DFT results

When orthorhombic Mg7PbSe6Te2 [Amm2, orthorhombic] (+2.4% uniaxial strain along [001], other dimensions held) is calculated with HSE06@PBE, the computed electronic band gap is 2.42 eV.
We ran DFT-PBE on tetragonal PtFeCo3Ni3 [P4mm, tetragonal] and found that its near-Fermi-level density of states (DOS, window half-width ≈ 0.2 eV) is 1.137 states/eV per atom, its spin polarisation in the vicinity of the Fermi level is -65.61 % and its largest local spin magnetic moment μ_spin is 2.728 μB.
We ran DFT (LDA) on Cd3Al2Ge3C2 [P-6m2] (at 3 GPa) and found that its near-Fermi-level density of states (DOS, window half-width ≈ 0.2 eV) is 0.417 states/eV per atom.
When tetragonal Ba3ZrSn2O9 [P4/mmm, tetragonal] (+2.4% biaxial strain in the (001) plane) is calculated with DFT-PBEsol (remark: doubtful), the hole eff. mass (directional harmonic avg.) is 1.165 m_0.
We ran DFT-PBE on ZrCoAs [F-43m] and found that its ρ is 7.509 g cm⁻³, its average distance from each atom to its closest neighbor is 2.528 angstrom, its a is 5.839 angstrom and its average distance from the As site to its 4 nearest neighbors is 2.528 angstrom.
When Sn5MgO6 [P4mm] is calculated with optB88-vdW, the electron band mass is 0.39 m_0.
Measurements on AlN (F-43m) find a smallest direct gap of 5.93 eV (film, spectroscopic ellipsometry). When layered hexagonal aluminum nitride (started as P63/mmc) is calculated with r2SCAN0, the computed lowest direct bandgap is 5.790 eV.
We ran DFT-PBEsol on trigonal ordered In0.5Sc0.5N [P3m1, trigonal] and found that its static dielectric constant κ is 13.0.